Simulation summary

1. Mg₂WCo₅B₂ [P4/mbm]: r2SCAN meta-GGA enthalpy of formation -0.07 eV atom⁻¹
2. MgTiCo₂ [Fm3̄m]: r2SCAN meta-GGA Ti-3d N(EF) per eV per Ti atom 0.46, Co-3d N(EF) per eV per Co atom 0.24
3. SrNi₃P₃ [Pm3̄n]: r2SCAN meta-GGA mean Bader effective charge QB of Sr 1.50 e, mean Bader effective charge QB of Ni 0.00 e, mean Bader effective charge QB of P -0.50 e
4. Tb₄FeGa₁₂ [Im3̄m]: r2SCAN meta-GGA ε″ (interband, 3 eV) 17, ε″ (interband, 5 eV) 7.5
5. YFe₂P₂ [I4/mmm]: r2SCAN meta-GGA absorption cross section per unit volume of a small sphere in water from 400 to 700 nm 17 μm²/μm³, absorption cross section per unit volume of a small sphere in water from 700 to 1350 nm 5.8 μm²/μm³
6. titanium monoantimonide (TiSb) [P6₃/mmc]: r2SCAN meta-GGA Ti-3d N(EF) per eV per Ti atom 0.92, Sb-5s N(EF) per eV per Sb atom 0.002, Sb-5p N(EF) per eV per Sb atom 0.039
7. La₅In₂Sb [I4/mcm], 121Sb Mössbauer spectroscopy: r2SCAN meta-GGA δIS (Sb, rel. to InSb) 1.38 mm/s, Sb quadrupole coupling constant 4.48 mm/s, principal EFG component Vzz at the Sb site -10.2 ×10²¹ V/m², asymmetry parameter of the electric field gradient at Sb 0.00
8. Zr₂IrSi₂ [C2/m]: r2SCAN meta-GGA ε″ (interband, 3 eV) 15, ε″ (interband, 5 eV) 10
9. Ni₃Rh₂ [Immm]: r2SCAN meta-GGA C11 383 GPa, C12 173 GPa, C13 119 GPa, C22 309 GPa, C23 192 GPa, C33 401 GPa
10. Mg₂ZrCu [I4/mmm]: r2SCAN meta-GGA enthalpy of formation -0.08 eV atom⁻¹
11. LaScNi₂ [Amm2]: r2SCAN meta-GGA absorption cross section per unit volume of a small sphere in water from 400 to 700 nm 15 μm²/μm³, absorption cross section per unit volume of a small sphere in water from 700 to 1350 nm 5.9 μm²/μm³
12. Co₅Ir [C2/m]: r2SCAN meta-GGA bulk modulus K 218 GPa
13. α-Na₂MgPb: HSE06 hybrid DFT calculated electronic band gap 0.00 eV [experiment: band gap = 0 eV (metallic, no gap)]
14. Na₃Cu(NO₃)(P₂O₇)·3H₂O [P2₁/m]: r²SCAN+U enthalpy of formation -1.63 eV atom⁻¹
15. Mg₂TiAu₃ [P4/mmm]: r2SCAN meta-GGA shear modulus μ 40.1 GPa, elastic modulus 107 GPa, Poisson's ratio σ 0.33, crystallographic density Dx 11 g/cc, bulk modulus (K) 107 GPa, universal anisotropy index A^U 1.6
16. Sr₆Si₅N₂ [Pmmn]: r2SCAN meta-GGA Si–N nearest-neighbor distance 1.74 Å, dNN(Si–Si) 2.44 Å, Sr–N nearest-neighbor distance 2.47 Å, Sr–Si nearest-neighbor distance 3.03 Å
17. TiVO₄ [Pm]: r²SCAN+U b-axis hole mass mh,b 1.8 m₀, hole effective mass mh* at 5° from [001] 8.2 m₀, hole mass 5° off the bc-plane normal 40 m₀
18. Ta₂P [Pnnm]: r2SCAN meta-GGA mean Bader effective charge QB of Ta 0.82 e, mean Bader effective charge QB of P -1.63 e
19. KZn₄(BO₃)₃ [P2/c]: HSE06 hybrid DFT calculated minimum direct band gap 4.78 eV, calculated energy gap including spin-orbit interaction 4.75 eV
20. BaCdSbF [P4/nmm]: r²SCAN+rVV10 principal EFG component Vzz at the Ba site 7.01 ×10²¹ V/m², asymmetry parameter of the electric field gradient at Ba 0.00, magnitude of the Ba quadrupole coupling constant 40.0 MHz, maximum barium nuclear quadrupole resonance (NQR) frequency 20.0 MHz, principal EFG component Vzz at the Cd site -2.71 ×10²¹ V/m², asymmetry parameter of the electric field gradient at Cd 0.00
21. CaAl₂Ge₂ [P3̄m1]: r2SCAN meta-GGA reflectance (λ = 450 nm) 52 %, reflectance (λ = 550 nm) 47 %, reflectance (λ = 633 nm) 44 %, reflectance (λ = 650 nm) 44 %
22. (C₄H₁₀N₂)(C₆H₆O₂) [P1̄]: r²SCAN+rVV10 E above hull 145 meV atom⁻¹, cohesive energy 4.56 eV atom⁻¹, crystallographic density Dx 1.38 g/cc
23. LaMnNiSi2 [I-4m2]: r2SCAN meta-GGA La-5d N(EF) per eV per La atom 0.33, La-4f N(EF) per eV per La atom 0.064, Mn-3d N(EF) per eV per Mn atom 0.37, Ni-3d N(EF) per eV per Ni atom 0.47, Si-3p N(EF) per eV per Si atom 0.21
24. Lu₂MnSe₄ spinel: r²SCAN+rVV10 band center ε_4p − E_VBM of occupied Se states -2.24 eV
25. La2NiSe [Cmcm]: r²SCAN+rVV10 ε″ (interband, 3 eV) 5.9, ε″ (interband, 5 eV) 6.9
26. SrZn₁₁Ga [C2/m]: r2SCAN meta-GGA ρλ along the worst axis 20.3 ×10⁻¹⁶ Ω m²
27. CaCoGe3 [I4mm]: r2SCAN meta-GGA C11 145 GPa, C12 57.0 GPa, C13 67.0 GPa, C33 159 GPa, C44 36.7 GPa, C66 45.9 GPa
28. La₂PdAu₃As₄ [P4̄m2]: r2SCAN meta-GGA ε″ (interband, 0.5 eV) 53, ε″ (interband, 0.75 eV) 39, ε″ (interband, 1 eV) 22, ε″ (interband, 1.25 eV) 23, ε″ (interband, 1.5 eV) 25, ε″ (interband, 2 eV) 19
29. FeAu₄ [I4/mmm]: r2SCAN meta-GGA reflectance (λ = 450 nm) 55 %, reflectance (λ = 550 nm) 54 %, reflectance (λ = 633 nm) 68 %, reflectance (λ = 650 nm) 70 %
30. LaVSb₃ [Pbcm]: r²SCAN+rVV10 magnetic moment per atom 0.00 μB per atom
31. Nb2Rh3In [P4/mmm]: r2SCAN meta-GGA (remark: metallic, and in good metals electrons carry most of the heat) bulk modulus divided by modulus of rigidity 2.65, speed of longitudinal sound waves 5.46 km/s, transverse elastic wave velocity vt 2.73 km/s, average acoustic velocity 3.07 km/s, ΘD 363 K, minimum lattice contribution to the thermal conductivity 0.96 W/(m K)
32. K4Er3TmTe8 [R-3m]: r²SCAN+rVV10 volume per atom 34.2 Å³ per atom